* U3Si in I4/mmm, started as C2/m: r2SCAN mean atomic volume 19 Å³/atom [experiment: U3Si (Pm-3m): volume = 20.52 Å³/atom (diffraction)]
* Pb2BiTaO6 in C2/m, -2% biaxial strain in the (100) plane: PBEsol longest Pb bond length in the first coordination shell 2.583 Å, (100) out-of-plane strain 1.601 %
* La₂Ir₃RhGe₄ in P4̄m2, P = 10 GPa: PBEsol mean atomic volume 17 Å³/atom
* CaNi₃Si₂ in P6/mmm: OFR2 (remark: doubtful: it includes the strain energy of another functional's geometry) formation energy from the elements -0.6 eV per atom
* bismuth trisulfide (Bi₂S₃) in P4̄2₁c: HSE06 optical absorption threshold at 10 per micron 2.619 eV, reflectance at 589 nm 31.26 %, n at 589 nm 3.536, imaginary part of the refractive index at 589 nm 0.027, n at 193 nm 1.331, imaginary part of the refractive index at 193 nm 2.287
* VFe₈ in I4/mmm, biaxial ε_∥ = +0.75%, (001) plane: MACE-MPA-0 (machine-learned potential) mean atomic volume 12 Å³/atom
* Zr₄NiGaN₂ in P6̄m2, same cell size and shape as Ti₄NiGaN₂: PBEsol calculated E_gap 0.0 eV
* SbInPAs in R3m, P = 1 GPa: HSE06 calculated E_gap 0.0 eV
* C2H4N2S2 in P21/c, at 3 GPa: GW (G0W0 from r²SCAN) calculated lowest direct bandgap 3.912 eV
* AuCu₂Ag in I4̄m2: EAM (force field) bulk elastic modulus 133 GPa
* CaPd₄O₈ in R3̄m, biaxial ε_∥ = +3%, (0001) plane: r2SCAN mean atomic volume 14 Å³/atom
* Hf₂SnS₄Se₂ in P3m1: r²SCAN+D3(BJ) calculated E_gap 0.9 eV
* Mg3Al2O6 in R3m: LMBJ conduction-band effective mass 0.46 m_0
* BeCu₃Te₄ in P4̄3m: r²SCAN+D3(BJ) mean atomic volume 24 Å³/atom
* NiCo₂Al₃ in I4/mmm: r2SCAN mean atomic volume 12 Å³/atom
* Lu₂AlSi₂ in Immm: LDA DOS within ~0.2 eV of E_F 0.455 states/eV per atom
* VMoP2 in P-6m2: HSE06 (remark: doubtful: it includes the strain energy of another functional's geometry) formation energy from the elements -0.8 eV per atom
* GeBi₂Te₄ in R3̄m: HSE06 conduction-band effective mass 0.12 m_0
* AgCd₂GaS₄ in Pmn2₁, biaxial ε_∥ = -3%, (001) plane: MACE-MPA-0 (machine-learned potential) total energy per atom referenced to zero strain 12.73 meV atom⁻¹, mean biaxial stress (tension positive) -2.832 GPa
* NbNiSi in P4/nmm: PBEsol+DMFT largest screened d-shell local moment in the paramagnetic phase 0.112 μ_B, largest instantaneous d-electron local moment 1.721 μ_B, quasiparticle mass enhancement 1/Z 1.235
* Ni₃Pt₄Cu in P4/mmm, uniaxial strain ε = +1% along [001]: r2SCAN DOS within ~0.2 eV of E_F 0.882 states/eV per atom, spin polarisation of the electronic states near the Fermi level -58.35 %, maximum local spin moment 1.013 μ_B
* Pt₃MoSe₆Te₂ in Pmm2: LDA DOS within ~0.4 eV of E_F 0.603 states/eV per atom
* LaAgS in P4/nmm: r2SCAN calculated E_gap 0.0 eV
* AuAlTi₂O₆ in P4/mmm, P = 6 GPa: r2SCAN (remark: doubtful: the average over energy may be far from the value at the Fermi level itself, and can even change the other way) DOS within ~0.2 eV of E_F 0.172 states/eV per atom